| compound | space group | case | method | calculated band gap [eV] | experiment |
|---|---|---|---|---|---|
| SnAuPd | I4mm, #107 | - | HISS | 0.00 | - |
| Al₃Fe₂Mn | P4/mmm, #123 | pressure: 4 GPa | HSE06 hybrid DFT | 0.00 | - |
| MgLiRbS₂ | I4̄m2, #119 | in the CsLiMgS₂ lattice | CAM-B3LYP | 6.95 | - |
| MgSr₅Se₆ | C2/m, #12 | - | GW (G₀W₀@r²SCAN) | 3.81 | - |
| AlAg₈ | I4/mmm, #139 | ε_biax = +3% in the (110) plane, all other strains zero | DFT (PBEsol) | 0.00 | - |
| AuSb | Fm3̄m, #225 | - | HSE06 hybrid DFT | 0.00 | - |
| CPb₃ | P3m1, #156 | - | WC | 0.00 | - |
| orthorhombic palladium monosilicide | - | under uniaxial strain of -3.6% in the [001] direction, other dimensions fixed | r2SCAN meta-GGA | 0.00 | unstrained PdSi (B31, Pnma): band gap 0 eV (a metal, no gap) |
| calcium carbonate | R32, #155 | - | MS-PBEl | 5.64 | - |
| Ba3CdTa2O9 | P-3m1 | - | HSE06 hybrid DFT | 5.16 | - |
| Rh₂BaGeAs | I4mm, #107 | biaxially strained by -1.5% in the (001) plane | r²SCAN+SOC | 0.00 | - |
| NaH2N | P-421m | - | HSE06+D3(BJ) | 4.28 | - |
| Mo₅NbZr₂ | C2/m, #12 | in the Ti₂NbMo₅ lattice | HSE06 hybrid DFT | 0.00 | - |
| K₂SCl₆ | Fm3̄m, #225 | - | AK13 | 2.46 | - |
| Zn₂CaP₂ | P3̄m1, #164 | +4.5% uniaxial strain parallel to [112̄0] | DD-PBE0 | 0.87 | - |
| 1T-ZrS2 | P-3m1 | - | HSE06+D3(BJ) | 1.67 | band gap 1.7 eV (1T) |